| Crystal | Symmetry | Case | Functional | Remark | Result | experimental value |
|---|---|---|---|---|---|---|
| CrI3 | - | sheet | DFT-PBEsol | - | highest spin magnetic moment among all atomic sites 2.892 Bohr magnetons | - |
| Br₃Cl₃V₂ | - | freestanding sheet | DFT-r2SCAN | - | highest spin magnetic moment among all atomic sites 1.829 Bohr magnetons | - |
| Dy₂NbO₈Ta | P2, No. 3 | - | DFT-HSE06 | - | highest spin magnetic moment among all atomic sites 4.938 Bohr magnetons | - |
| AlF₁₀Fe₂Ga | C2/m, No. 12 | - | DFT-HSE06 | - | highest spin magnetic moment among all atomic sites 3.752 Bohr magnetons | - |
| Bi₂MnTe₄ | - | freestanding sheet, at an in-plane biaxial strain of +0.8% | DFT-PBEsol | - | highest spin magnetic moment among all atomic sites 4.058 Bohr magnetons | - |
| InN₂Sc | R3̄m, No. 166 | V_In⁰, supercell of 28 atoms | mBJ | - | highest spin magnetic moment among all atomic sites 0.381 Bohr magnetons | - |
| HfNbO₈TaTi | P1̄, No. 2 | - | DFT-PBE | - | highest spin magnetic moment among all atomic sites 0.683 Bohr magnetons | - |
| (0001) hexagonal GdH₃O₃ surface | - | 5.4 Å thick | DFT-PBE | - | highest spin magnetic moment among all atomic sites 6.794 Bohr magnetons | - |
| LaY2LuO6 | P3m1 | Zr substituting for Y (4-fold site), 1 in 6 | DFT-PBE | - | highest spin magnetic moment among all atomic sites 0.275 Bohr magnetons | - |
| (112̄0) HgMnSSe surface | P3m1, No. 156 | 8.3 Å thick | DFT-PBE | - | highest spin magnetic moment among all atomic sites 4.720 Bohr magnetons | - |
| (010) F₄FeMg surface | Cmmm, No. 65 | 10.3 Å thick | DFT-PBEsol | - | highest spin magnetic moment among all atomic sites 3.604 Bohr magnetons | - |
| Br₄CdFe | C2/m, No. 12 | - | r2SCAN+rVV10 | - | highest spin magnetic moment among all atomic sites 3.598 Bohr magnetons | - |
| Mn₂SeTe | R3̄m, No. 166 | - | PBE+U | - | highest spin magnetic moment among all atomic sites 4.433 Bohr magnetons | - |
| MnSe | C2/m, No. 12 | (112̄0) biaxial strain, ε∥ = +2% | DFT-PBEsol | - | highest spin magnetic moment among all atomic sites 4.091 Bohr magnetons | - |
| CrMoN₄W₂ | Cm, No. 8 | - | DFT-HSE06 | - | highest spin magnetic moment among all atomic sites 2.513 Bohr magnetons | - |
| BeCo₂O₃ | Imm2, No. 44 | - | DFT-PBEsol | - | highest spin magnetic moment among all atomic sites 2.124 Bohr magnetons | - |
| HfO₈TiV₂ | P2, No. 3 | - | PBE+U | - | highest spin magnetic moment among all atomic sites 1.019 Bohr magnetons | - |
| Al₃N₈Sc₅ | Cmm2, No. 35 | V_Sc⁰ (site 3 of 4), supercell of 32 atoms | DFT-PBEsol | - | highest spin magnetic moment among all atomic sites 0.117 Bohr magnetons | - |
| CoLiO₄P | I4̄, No. 82 | - | DFT-PBE | - | highest spin magnetic moment among all atomic sites 2.691 Bohr magnetons | CoLiO4P (olivine, Pnma): ordered moment 3.35 μB (for Co) |
| CuO₆Pb₂Te | I4/m, No. 87 | - | r2SCAN+rVV10 | - | highest spin magnetic moment among all atomic sites 0.685 Bohr magnetons | - |
| perovskite F₃KNi | - | Ba_K, x_Ba = 12.5% | DFT-PBEsol | - | highest spin magnetic moment among all atomic sites 1.639 Bohr magnetons | - |
| CrSiTe3 | - | sheet | DFT-PBE | - | highest spin magnetic moment among all atomic sites 3.080 Bohr magnetons | - |
| HfO₄V | P2₁, No. 4 | - | DFT-HSE06 | - | highest spin magnetic moment among all atomic sites 0.829 Bohr magnetons | - |
| Mn₂O₃S | Pmc2₁, No. 26 | - | DFT-PBEsol | - | highest spin magnetic moment among all atomic sites 2.815 Bohr magnetons; excess enthalpy over a mechanical mixture of Pnma MnO₂ and Pnma MnS₂ 97.94 meV/atom | - |
| alpha-Fe₂O₃ | R3̄c, No. 167 | - | DFT-HSE06 | - | highest spin magnetic moment among all atomic sites 4.263 Bohr magnetons | ordered moment 5 μB (α, corundum, for Fe) |
| HfO₈Si₂Zr | I4̄m2, No. 119 | Liᵢ⁰, supercell of 36 atoms | DFT-PBEsol | - | highest spin magnetic moment among all atomic sites 0.297 Bohr magnetons | - |
| EuCuO2 | R-3m | (11-20) surface, 3.7 Å film | DFT-r2SCAN | - | highest spin magnetic moment among all atomic sites 6.076 Bohr magnetons | - |
| NiAs-type CrTe | - | - | DFT-HSE06 | - | highest spin magnetic moment among all atomic sites 3.862 Bohr magnetons | ordered moment 2.45 μB (NiAs type, for Cr) |
| (010) MgMnS₂ surface | Cm, No. 8 | 7.3 Å thick | WC | not the ground state | highest spin magnetic moment among all atomic sites 4.046 Bohr magnetons | - |
| LaO₆RuSr₂ | R3̄, No. 148 | - | r2SCAN+D3(BJ) | not the ground state | highest spin magnetic moment among all atomic sites 1.639 Bohr magnetons | - |
| BN₂Sb | P3̄m1, No. 164 | V_Sb⁰, supercell of 32 atoms | SCAN | - | highest spin magnetic moment among all atomic sites 0.723 Bohr magnetons | - |
| calcite-type BFeO₃ | R3̄c, No. 167 | - | DFT (LDA) | - | highest spin magnetic moment among all atomic sites 4.036 Bohr magnetons | ordered moment 4.7 μB (for Fe, 77 K) |